{"formula": "anatase-type zirconia", "xc": "PBEsol", "formation enthalpy [eV/atom]": -3.50, "experimental value": "ZrO2 (monoclinic, P21/c): formation enthalpy -1100 kJ/mol (298 K)"}
{"formula": "monoclinic HgCd₂MgTe₄", "sg": "Pm", "xc": "SevenNet-0+D3(BJ) (machine-learned potential)", "cell volume per atom [Å³ per atom]": 34.5}
{"formula": "rhombohedral CoIr", "sg": "R3̄m", "xc": "r2SCAN", "a-axis length [Å]": 2.659, "lattice constant c [Å]": 12.57, "volumetric mass density [g/cm3]": 16.26, "average nearest-neighbor distance [Å]": 2.597}
{"formula": "monoclinic AlBAs₂", "sg": "C2/m", "xc": "rVV10", "electronic DOS in a window of about ±0.2 eV centered on the Fermi energy [states/eV per atom]": 0.097}
{"formula": "trigonal CoMn₂O₃", "sg": "P3̄m1", "xc": "SevenNet-0 (machine-learned potential)", "cell volume per atom [Å³ per atom]": 11.1}
{"formula": "orthorhombic GaLi₂", "sg": "Cmcm", "case": "(010) biaxial strain, ε_∥ = +1.5%, ε_⊥ = 0", "xc": "r2SCAN", "remark": "doubtful", "average nearest-neighbor distance [Å]": 2.650, "shortest Li–neighbor distance in the first coordination shell [Å]": 2.663, "maximum first-shell bond length around lithium [Å]": 3.272}
{"formula": "trigonal GaInN₂", "sg": "P3m1", "case": "under biaxial strain of +1.5% in the (0001) plane", "xc": "LDA", "lowest zone-center optical phonon frequency (negative if imaginary) [cm-1]": 110.2}
{"formula": "orthorhombic Hf₂BiKO₆", "sg": "Pmm2", "xc": "HSE06@PBE", "theoretical minimum direct band gap [eV]": 4.975}
{"formula": "orthorhombic HMnO₂", "sg": "Cmcm", "case": "in the HCoO₂ lattice", "xc": "r2SCAN", "average nearest-neighbor distance [Å]": 1.530, "average nearest-neighbor distance at the 6-coordinate Mn site [Å]": 1.948}
{"formula": "trigonal AlGa₃N₄", "sg": "P3m1", "case": "uniaxially strained by +2% along [0001]", "xc": "r2SCAN", "theoretical minimum direct band gap [eV]": 2.527, "experimental value": "AlGa3N4 (alloy, P63mc): band gap 3.95 eV (film, 106 nm, 300 K, spectroscopic ellipsometry)"}
{"formula": "Sc5AlN6", "sg": "C2/m", "case": "+1% biaxial strain in the (001) plane", "xc": "PBE", "cell volume per atom [Å³ per atom]": 11.2}
{"formula": "GeSi7C8", "sg": "P3m1", "case": "+1.5% uniaxial strain along [0001], other dimensions held", "xc": "HSE06@PBE", "theoretical minimum direct band gap [eV]": 4.352}